First-principles data

Compound & Symmetry & System & Functional & Remark & Result & measured \\
\hline
ordered Si₂.₅Ge₀.₅N₄ & Pm, no. 6 & neutral N vacancy (site 2 of 8), calculated in a cell of 28 atoms & DFT-LDA & - & net spin moment of the cell 1 μB; largest spin moment on one atom 0.507 μB & - \\
ordered Mg₀.₄Zn₀.₆O & Imm2, no. 44 & - & SevenNet-l3i5 (machine-learned potential) & - & shear modulus (Hill average) 40.85 GPa; Young's modulus (Hill average) 110.4 GPa; Poisson's ratio (Hill average) 0.351 & - \\
Hf2ZrS6 & C2/m & - & vdW-DF-C09 & - & hole mass (harmonic mean over directions) 0.578 m_e & - \\
TiNbB₂ & Pmn2₁, no. 31 & (100)-oriented surface, 7.7-Å-thick slab & DFT (PBE) & - & surface energy 3.25 J/m² & - \\
ordered Mg₀.₅Zn₀.₅F₂ & - & (100)-oriented slab, thickness ≈ 13 Å, indexed as {110} in the underlying tetragonal cell, Cl substituted for the outermost F & DFT (PBE) & - & electron affinity 5.44 eV & - \\
perovskite BaSnO₃ & - & neutral Sn vacancy, supercell size: 40 atoms, reference: pure elements & DFT (PBEsol) & - & formation energy 10.61 eV & - \\
Nb2TaCN2 & I4mm & - & r2SCAN meta-GGA & - & calculated band gap 0.00 eV & - \\
monoclinic ZrO2 & P21/c & (001) surface, 7.8 Å film & DFT (PBEsol) & - & mean distance to the nearest neighbour 1.997 Å; distance between the film's outermost nuclei 7.200 Å; shortest distance between two atoms 1.972 Å & - \\
ordered W₀.₅Mo₀.₅S₂ & P3̄m1, no. 164 & neutral W vacancy, supercell size: 36 atoms, reference: pure elements & MACE-MPA-0 (machine-learned potential) & doubtful: it includes the strain energy of another functional's geometry & formation energy 5.03 eV & - \\
α-MoB₂ & - & (101̄1)-oriented surface, 10.2-Å-thick slab & DFT-LDA & - & density of states within about 0.2 eV of the Fermi level 0.375 states/eV per atom & - \\
ordered TaAs₀.₅P₀.₅ & Imm2, no. 44 & (010)-oriented surface, 5.0-Å-thick slab & DFT-LDA & - & density of states within about 0.2 eV of the Fermi level 0.902 states/eV per atom & - \\
Si₃H & - & freestanding sheet, outermost H replaced by F & vdW-DF2 & - & ionization potential 7.01 eV & - \\
Sb₂Se₂Te & - & freestanding sheet & PBE0@PBE & - & calculated band gap 1.79 eV & - \\
ordered Hf₀.₁₂₅Ti₀.₈₇₅Si & Pm, no. 6 & substitutional vanadium impurity at the Ti site (site 7 of 7), site fraction 1/14 & DFT (PBE) & - & density of states within about 0.4 eV of the Fermi level 0.431 states/eV per atom & - \\
ordered In₀.₅Ga₀.₅P₀.₅As₀.₅ & Pm, no. 6 & - & PET-OMAD-S (machine-learned potential) & - & shear modulus (Hill average) 32.62 GPa; Young's modulus (Hill average) 83.60 GPa; energy of mixing from In2PAs and Ga2PAs in the Pmn21 structure 11.64 meV/atom; Poisson's ratio (Hill average) 0.281; Vickers hardness (empirical estimate) 4.926 GPa; longitudinal speed of sound in a polycrystal 4.615 km/s & - \\
TaSiC₂ & P3m1, no. 156 & neutral C vacancy (site 6 of 6), supercell size: 36 atoms, reference: pure elements & PET-MAD-S 1.6 (machine-learned potential) & - & formation energy 1.64 eV & - \\
Al₃Ga₃As₄Sb₂ & Cm, no. 8 & (010)-oriented surface, 12.5-Å-thick slab & DFT (PBE) & - & calculated smallest direct gap 0.753 eV & - \\
TiSe & P6₃/mmc, no. 194 & neutral B at an interstitial site, calculated in a cell of 36 atoms & GFN1-xTB (tight binding) & - & density of states within about 0.4 eV of the Fermi level 3.149 states/eV per atom & - \\
hafnon (HfSiO₄) & - & - & HSE06@PBE & - & calculated smallest direct gap 7.832 eV & - \\
Ga₂AlSb₃ & P3m1, no. 156 & (112̄0)-oriented surface, 4.4-Å-thick slab & DFT (PBEsol) & - & ionization potential 4.86 eV & - \\
Rh & - & (111)-oriented slab, roughly 9 Å in thickness, outermost Rh sites occupied by Cu & DFT (PBE) & - & density of states within about 0.2 eV of the Fermi level 1.265 states/eV per atom & - \\
ordered Mg₀.₂₅Zn₀.₇₅O & Pm, no. 6 & substitutional Al impurity at the Zn site (site 2 of 3), doped with 8.33% aluminum & DFT (PBEsol) & - & calculated widest gap near the Fermi level 1.225 eV; calculated gap between filled and empty levels 0.000 eV & Mg0.25Zn0.75O (alloy, P63mc): band gap 3.83 eV (film, optical absorption) \\
Co₄NiSi₁₀ & C2/m, no. 12 & substitutional Ga impurity at the Si site (site 4 of 5), site fraction 1/30 & DFT (PBE) & - & lattice constant a 6.571 Å; lattice constant b 3.803 Å; lattice constant c 15.72 Å; mean distance from the doped site to its 4 nearest neighbours 2.400 Å; change in volume per atom 0.571 % & - \\
ordered Hf₀.₂₅Zr₀.₇₅SiC₂ & Cm, no. 8 & - & DFT (PBEsol) & - & formation energy -0.04 eV per atom & - \\